Calculated properties

Q: What does HSE06 give for the (11-20) surface of CoCu2 in P-6m2 (7.4 Å film)?
A: The total magnetic moment per atom is 0.66 μ_B/atom.

Task: estimate the LDA result for a Mn2GeSe4(101) slab in I-42m, no. 121 (5.1-Å-thick slab) (remark: not the ground state).
Answer: total magnetic moment per atom 1.41 μ_B/atom

Task: estimate the r²SCAN+rVV10 result for a Sc2Mn2CSi2(100) slab in I4/mmm, no. 139 (3.8-Å-thick slab).
Answer: total magnetic moment per atom 1.13 μ_B/atom

Q: What does HSE03 give for a Pd3Ni(100) slab in I4/mmm, no. 139 (5.7-Å-thick slab) (remark: doubtful: the cells may be in different spin or electronic states, so their differences needn't come from the stated change)?
A: The total magnetic moment per atom is 0.53 μ_B/atom.

Q: What does PBEsol give for Cs4CrSe4 in I-42m, no. 121?
A: The total magnetic moment per atom is 0.22 μ_B/atom.

Task: estimate the PBEsol result for SrMn2F6 in P-31m.
Answer: total magnetic moment per atom 1.11 μ_B/atom

Experiment gives GdNi4Si (Cmmm) a saturation moment per atom of 1.2 μB (powder, 5 K, magnetisation in 50 kOe).
Q: What does HSE06 give for GdNi4Si in Cmmm, no. 65?
A: The total magnetic moment per atom is 1.06 μ_B/atom.

Task: estimate the PBEsol+SOC result for the (001) surface of NdP5 in P21/m (10.4 Å film).
Answer: total magnetic moment per atom 0.51 μ_B/atom

Task: estimate the r²SCAN+rVV10 result for a MoRh2Co(100) slab in I4/mmm, no. 139 (3.8-Å-thick slab).
Answer: total magnetic moment per atom 0.48 μ_B/atom

Task: estimate the PBEsol result for PrRuSi2 in P21/m, no. 11.
Answer: total magnetic moment per atom 0.52 μ_B/atom

Q: What does mBEEF give for the (100) surface of ScMnSi in P4/nmm (9.4 Å film)?
A: The total magnetic moment per atom is 0.98 μ_B/atom.

Q: What does TASK give for U2PN2 in P-3m1, no. 164?
A: The total magnetic moment per atom is 0.60 μ_B/atom.

Q: What does HSE06 give for Ni4Au2Cu3 in C2/m, no. 12?
A: The total magnetic moment per atom is 0.42 μ_B/atom.

Q: What does PBEsol give for a WNi2(10-10) slab in P6/mmm, no. 191 (3.5-Å-thick slab)?
A: The total magnetic moment per atom is 0.50 μ_B/atom.

Q: What does HISS give for the (110) surface of Fe3Pt2Ni in P4/mmm (5.6 Å film)?
A: The total magnetic moment per atom is 1.93 μ_B/atom.

Task: estimate the r2SCAN result for a Ti2FeAl3(10-10) slab in P63/mmc, no. 194 (13.1-Å-thick slab).
Answer: total magnetic moment per atom 0.61 μ_B/atom

Q: What does PBEsol give for LaEu2Al6Ge6 in P-31m?
A: The total magnetic moment per atom is 0.93 μ_B/atom.

Task: estimate the r2SCAN result for the (100) surface of LaMnRuP2 in I-4m2 (4.0 Å film).
Answer: total magnetic moment per atom 0.40 μ_B/atom

Task: estimate the r2SCAN result for a (0001) film of Mn2Bi3 (about 9 Å thick, with Cr for the outermost Mn).
Answer: total magnetic moment per atom 1.44 μ_B/atom

Q: What does TM give for a sheet of TiCr3Te8 in R-3m (2 layers)?
A: The total magnetic moment per atom is 0.65 μ_B/atom.

Task: estimate the HISS result for a Co5Pd(10-10) slab in P-3m1, no. 164 (6.6-Å-thick slab) (remark: doubtful: the cells may be in different spin or electronic states, so their differences needn't come from the stated change).
Answer: total magnetic moment per atom 1.75 μ_B/atom

Task: estimate the r2SCAN result for a ScTa4Fe5(110) slab in P4/mmm, no. 123 (6.4-Å-thick slab).
Answer: total magnetic moment per atom 0.50 μ_B/atom

Q: What does LDA give for a Pu2Pt(001) slab in Pnma, no. 62 (18.4-Å-thick slab)?
A: The total magnetic moment per atom is 3.83 μ_B/atom.

Q: What does rMS-RPBEl give for ScTa2VRu4 in P4/mmm, no. 123?
A: The total magnetic moment per atom is 0.22 μ_B/atom.

Task: estimate the PBEsol result for a NaFeH3(11-20) slab in P63/mmc, no. 194 (7.5-Å-thick slab).
Answer: total magnetic moment per atom 0.34 μ_B/atom

Q: What does HSEsol give for MnWIr6 in P-6m2, no. 187 (remark: not the ground state)?
A: The total magnetic moment per atom is 0.40 μ_B/atom.

Task: estimate the LDA result for a Ru3CoNiAl5(110) slab in P4mm, no. 99 (4.2-Å-thick slab).
Answer: total magnetic moment per atom 0.11 μ_B/atom

Q: What does HSE12s give for MnCu3N in Pm-3m, no. 221?
A: The total magnetic moment per atom is 1.08 μ_B/atom.

Task: estimate the r2SCAN result for Fe3Co2Si3 in Cmmm, no. 65.
Answer: total magnetic moment per atom 0.76 μ_B/atom

Q: What does PBEsol give for a (11-20) film of Co3Cu (~7 Å thick ({110} of the parent cubic lattice), outermost Cu replaced by Pt)?
A: The total magnetic moment per atom is 1.30 μ_B/atom.

Q: What does PBEsol give for a (110) film of DyS (dysprosium monosulfide) (~8 Å thick) (remark: not the ground state)?
A: The total magnetic moment per atom is 2.23 μ_B/atom.

Q: What does HSE06 give for Np2TaRh9 in P-3m1?
A: The total magnetic moment per atom is 0.49 μ_B/atom.